Simulation summary

1. CoSc2Mg2 (No. 139), at 4 GPa: PBEsol+SOC (remark: doubtful: the k-mesh, or the interpolation on it, may be too coarse) DOS near E_F (about ±0.2 eV) 0.543 states/eV per atom, largest local spin magnetic moment μ_spin 0.604 μB
2. Zn7Ta (No. 225), uniaxial strain ε = +1.5% along [111]: HSE06 computed VBM–CBM gap 0.0 eV
3. CdNi6Ta (No. 123), under biaxial strain of -3% in the (001) plane: r2SCAN a-axis length 3.556 Å, lattice constant c 7.570 Å, crystal density 11.20 g/cm^3, nearest-neighbor distance averaged over all atoms 2.515 Å, shortest Ni–X distance (X in the first shell) 2.515 Å, maximum distance from Ni to its first-shell neighbors 2.649 Å
4. CdK4As2 (No. 166): BLYP+D3(BJ) volume per atom 36 Å³ per atom; vs experiment: volume 38.42 Å³/atom (diffraction)
5. Be2Zn3Se5 (R3m): r2SCAN a-axis length 3.867 Å, lattice constant c 47.59 Å, crystal density 4.922 g/cm^3, nearest-neighbor distance averaged over all atoms 2.330 Å
6. Al3In4Sb4As3 (No. 44): HSE06 computed VBM–CBM gap 0.8 eV
7. TaYS4 (No. 10): HSE06+D3(BJ) (remark: doubtful) average electron effective mass 0.41 m_e
8. PtCo2Fe4Mn (No. 139): rVV10 (remark: without LO-TO splitting) ω_max(Γ) 303 cm^-1